First-principles data

CsRb3 (Fm-3m), (110) surface, 16.0 Å film / DFT (r2SCAN) / E_vac − EF 2.20 eV
211 MAX phase vanadium aluminium carbide / DFT (PBE) (remark: doubtful: it includes the strain energy of another functional's geometry) / ΔEf -0.57 eV per atom [lab value: formation enthalpy -188 kJ/mol (give or take 0.037, at 298 K, from a reaction's equilibrium temperature)]
wolframite-type nickel tungsten oxide, (001) surface, 5.0 Å thin film / LAK / VBM depth below vacuum 7.29 eV
SnGe (P63mc), (10-10) surface, 3.7 Å film, hydrogen-capped / DFT (PBEsol) / E_surf with the bulk solid and H₂ molecules as reference states 0.346 J m-2
monoclinic Ag₂P₂Te₅S (C2) / PET-OMat-S (machine-learned potential) (remark: doubtful: it relaxed to a cell whose proportions differ from the given one's by over 8%) / bulk elastic modulus 22 GPa
PtNi2 (P2/m) / MEAM (force field) / mean atomic volume 12.4 Å3/atom
orthorhombic Fe₃CoPdNi (Amm2), (010) surface, 5.5 Å thin film / DFT (r2SCAN) (remark: doubtful) / density of states within about 0.2 eV of the Fermi energy 0.759 states/eV per atom / spin polarisation in the vicinity of the Fermi level -68.19 %
tetragonal HfZrN₂ (P4/mmm) / DFT (PBEsol) / density of states within about 0.4 eV of the Fermi energy 0.301 states/eV per atom
monoclinic Pb₂Be₂MgS₅ (C2/m) / DFT (r2SCAN) / calculated band gap Eg 0.70 eV
orthorhombic IrCuAl₂ (Cmme), neutral Al vacancy defect (12-fold site), 32-atom cell, μi = μi(pure element) / MACE-MPA-0 (machine-learned potential) / E_form 2.02 eV
TiMoAl6 (C2/m) / PET-OMAD-S (machine-learned potential) / bulk elastic modulus 122 GPa
cubic Hf₃TiC₄ (Pm-3m), Si at the C position (next to 4 Hf and 2 Ti), 1/16 substitution / DFT (r2SCAN) / energy of substitution 3.11 eV
BiIn₂SbTe₆, neutral In vacancy defect (site 2 of 2) in a sheet, supercell size: 20 atoms / DFT (PBE) (remark: doubtful: the moment doesn't fit the electron count, so bands are partly filled on this k-mesh) / net μ_spin per cell 0.534 μB / max. atomic spin moment ms 0.025 μB
WMoPt3Al7 (P312) / DFT (r2SCAN) / density of states within about 0.4 eV of the Fermi energy 0.395 states/eV per atom
monoclinic Mo₃S₅Se (Cm), Cl at the S position (site 3 of 5), 20% Cl doping / DFT (r2SCAN) (remark: doubtful) / net μ_spin per cell 0.485 μB / max. atomic spin moment ms 0.458 μB
HfTiS4 (P2/m), sheet, 1 layer / DFT-LDA / E_vac − E_CBM 5.90 eV